Computed values

## rock-salt LiBr [Fm-3m]
r2SCAN results
average volume per atom: 21 A^3/atom
measured: volume 20.81 Å³/atom (diffraction)

## cubic BAs [F-43m], +3% biaxial strain in the (001) plane
PET-OMat-S+D3(BJ) (machine-learned potential) results
average volume per atom: 14 A^3/atom
measured: unstrained BAs (F-43m): volume 13.63 Å³/atom (diffraction)

## ZrSiC2 [P3m1], -1.5% biaxial strain in the (0001) plane
r2SCAN results
average volume per atom: 13 A^3/atom

## δ-AuSn, -0.8% (112̄0) biaxial strain
PW91 results
average volume per atom: 24 A^3/atom
measured: unstrained AuSn (P63/mmc): volume 22.35 Å³/atom (diffraction)